{"compound": "ZrCu2Zn", "space_group": "Fm-3m", "method": "PBEsol+SOC", "remark": "without LO-TO splitting", "top zone-centre optical mode [cm-1]": 225}
{"compound": "RuIn3", "space_group": "P4_2/mnm", "system": "under biaxial strain of -1% in the (110) plane", "method": "HSE", "theoretical minimum direct band gap [eV]": 1.026, "strain energy per atom [meV per atom]": 2.669, "average in-plane stress (tensile positive) [GPa]": -1.936}
{"compound": "Sc2O2S", "space_group": "P-3m1", "method": "N12", "elastic stiffness coefficient c13 [GPa]": 99.52, "elastic stiffness coefficient c33 [GPa]": 246.8, "elastic stiffness coefficient c44 [GPa]": 92.55, "VRH Poisson's ratio": 0.281, "polycrystalline longitudinal elastic wave velocity v_l [km/s]": 8.050, "transverse sound velocity v_t of the polycrystalline aggregate [km/s]": 4.444}
{"compound": "PdSnSeS2", "space_group": "C2/m", "method": "r²SCAN", "remark": "doubtful: it includes the strain energy of another functional's geometry", "E_form [eV per atom]": -0.42}
{"compound": "V2Ag3", "space_group": "I4/mmm", "method": "GGA-PBEsol", "DOS near E_F (about ±0.2 eV) [states/eV per atom]": 1.123, "polycrystalline shear modulus in the Voigt-Reuss-Hill approximation [GPa]": 44.73, "aggregate Young's modulus Y (VRH) [GPa]": 122.4, "elastic stiffness coefficient c11 [GPa]": 271.6, "elastic stiffness coefficient c12 [GPa]": 75.13, "elastic stiffness coefficient c13 [GPa]": 127.0}
{"compound": "GeMo3C3Sn", "space_group": "Amm2", "method": "GGA-PBEsol", "atomic volume [Å3/atom]": 15.5}
{"compound": "ScNi4Al", "space_group": "Cmmm", "method": "HSE", "theoretical bandgap energy [eV]": 0.00}
{"compound": "Ta3NbW2Cu2", "space_group": "Pmm2", "method": "GGA-PBEsol", "DOS near E_F (about ±0.2 eV) [states/eV per atom]": 0.849, "polycrystalline shear modulus in the Voigt-Reuss-Hill approximation [GPa]": 64.55, "aggregate Young's modulus Y (VRH) [GPa]": 176.4, "VRH Poisson's ratio": 0.367, "polycrystalline longitudinal elastic wave velocity v_l [km/s]": 4.523, "transverse sound velocity v_t of the polycrystalline aggregate [km/s]": 2.075}
{"compound": "Pt2ZnGa2", "space_group": "P-3m1", "method": "r²SCAN", "DOS near E_F (about ±0.2 eV) [states/eV per atom]": 0.270}
{"compound": "Mg4BiPN6", "space_group": "Cm", "method": "HSE", "theoretical minimum direct band gap [eV]": 2.854}
{"compound": "Co2FeAl", "space_group": "Fm-3m", "system": "-2.4% uniaxial strain along [001]", "method": "HSE", "DOS near E_F (about ±0.2 eV) [states/eV per atom]": 0.308, "degree of spin polarisation around E_F [%]": -8.03, "highest spin moment of any atom [μ_B]": 3.165, "strain energy per atom [meV per atom]": 3.986, "uniaxial stress (+ tensile, − compressive) [GPa]": -5.381, "experiment": "CoFe0.5Al0.5 (Pm-3m): ordered moment 2.68 μB (film, 10 nm, for Fe, 300 K, XMCD sum rules)"}
{"compound": "Li2MgBr4", "space_group": "Cmmm", "method": "MACE-MPA-0 (machine-learned potential)", "atomic volume [Å3/atom]": 24.5}
{"compound": "SrZrPd2", "space_group": "P4/mmm", "method": "MS0", "remark": "doubtful", "average Fermi velocity [10⁵ m/s]": 4.354}
{"compound": "LiTiRuSb", "space_group": "F-43m", "method": "GGA-PBEsol", "hole eff. mass (directional harmonic avg.) [m0]": 0.810, "polycrystalline shear modulus in the Voigt-Reuss-Hill approximation [GPa]": 69.64, "aggregate Young's modulus Y (VRH) [GPa]": 181.2, "elastic stiffness coefficient c11 [GPa]": 214.6, "elastic stiffness coefficient c12 [GPa]": 120.6}
{"compound": "GaAl2P2As", "space_group": "P3m1", "system": "at 1 GPa", "method": "evGW@r2SCAN", "theoretical bandgap energy [eV]": 2.24}
{"compound": "CaZnO2", "space_group": "P-4m2", "method": "PET-OMAD-S (machine-learned potential)", "remark": "doubtful: the cell is unstable against strain in DFT", "elastic stiffness coefficient c11 [GPa]": 170.6, "elastic stiffness coefficient c12 [GPa]": 178.9, "elastic stiffness coefficient c13 [GPa]": 71.59, "elastic stiffness coefficient c33 [GPa]": 56.98, "elastic stiffness coefficient c44 [GPa]": 21.22}
{"compound": "NiCo2SiGe", "space_group": "P-6m2", "system": "under 3 GPa", "method": "DFT-LDA", "DOS near E_F (about ±0.2 eV) [states/eV per atom]": 0.837}
{"compound": "Fe3Si", "space_group": "Fm-3m", "method": "r²SCAN", "DOS near E_F (about ±0.2 eV) [states/eV per atom]": 0.717, "average Fermi velocity [10⁵ m/s]": 4.115, "degree of spin polarisation around E_F [%]": -42.00, "highest spin moment of any atom [μ_B]": 2.657, "experiment": "ordered moment 1.35 μB (DO3 ordered, for Fe, polarized neutron diffraction)"}
{"compound": "InGaAs2", "space_group": "Cm", "system": "under biaxial strain of +0.75% in the (001) plane", "method": "r2SCAN+rVV10", "atomic volume [Å3/atom]": 25.5}
{"compound": "In4AlN5", "space_group": "R3m", "method": "PET-OMAD-S (machine-learned potential)", "elastic stiffness coefficient c44 [GPa]": 46.32, "VRH Poisson's ratio": 0.327, "empirically predicted hardness H_V [GPa]": 8.315, "polycrystalline longitudinal elastic wave velocity v_l [km/s]": 5.792, "transverse sound velocity v_t of the polycrystalline aggregate [km/s]": 2.939, "elastic Debye temperature θ_D [K]": 402.3}
{"compound": "Zr3Sc2Zn", "space_group": "P4/mmm", "method": "GGA-PBEsol", "bulk modulus K [GPa]": 84}
{"compound": "NbMo3S2Se6", "space_group": "P3m1", "method": "rVV10", "remark": "without LO-TO splitting", "top zone-centre optical mode [cm-1]": 401}
{"compound": "CdHg2SeTe2", "space_group": "P3m1", "method": "DFT-LDA", "polycrystalline shear modulus in the Voigt-Reuss-Hill approximation [GPa]": 14.44, "aggregate Young's modulus Y (VRH) [GPa]": 39.40, "elastic stiffness coefficient c11 [GPa]": 72.46, "elastic stiffness coefficient c12 [GPa]": 38.67, "elastic stiffness coefficient c13 [GPa]": 34.09, "elastic stiffness coefficient c33 [GPa]": 77.55}
{"compound": "Tl3TaTe4", "space_group": "I-43m", "method": "GGA-PBEsol", "remark": "doubtful", "one-third of the trace of the high-frequency dielectric tensor": 11.22, "directionally averaged long-wavelength refractive index": 3.349}
{"compound": "AlInSiS", "space_group": "Cc", "method": "DSH", "theoretical bandgap energy [eV]": 2.02}
{"compound": "La3YO4F4", "space_group": "I4mm", "method": "r²SCAN", "ε(0)": 14.4}
{"compound": "AgMnInS3", "space_group": "P1", "system": "under biaxial strain of +1% in the (001) plane", "method": "GW (G0W0 from r2SCAN)", "theoretical bandgap energy [eV]": 1.52}
{"compound": "AuCuGa2O4", "space_group": "P-6m2", "system": "under 8 GPa", "method": "WC", "theoretical bandgap energy [eV]": 0.32}
{"compound": "AlSiTe", "space_group": "R-3m", "method": "HLE17", "theoretical minimum direct band gap [eV]": 1.733}
{"compound": "KBrCl2", "space_group": "P6_3/mmc", "method": "GW (G0W0 from r2SCAN)", "theoretical bandgap energy [eV]": 5.85}
{"compound": "CoIrNi4Cu2", "space_group": "I4/mmm", "method": "DFT-LDA", "remark": "doubtful: it includes the strain energy of another functional's geometry", "mixing enthalpy with respect to P4/mmm CoNi2Cu and P4/mmm IrNi2Cu [meV per atom]": 4.802}
{"compound": "AgNi2Sn", "space_group": "P4/mmm", "method": "GGA-PBEsol", "E_form [eV per atom]": -0.05}